Computed values

rutile SnO2 by HSEsol → calculated energy band gap 3.07 eV [experiment: band gap = 3.6 eV (300 K, optical)]
Cu2HfGe in P6_3/mmc by DFT (r2SCAN) → heat of formation -0.28 eV per atom
FeCoB (101) in Fmmm by DFT (r2SCAN) → surface energy σ 2.68 J m⁻²
Fe7Co in Im-3m by DFT (r2SCAN) → calculated energy band gap 0.00 eV